r2SCAN gives cubic MnNbSi (F-43m) a volume per atom of 16.2 Å³ per atom. In experiments on MnNbSi (P-62m), the volume is 14.07 Å³/atom (diffraction).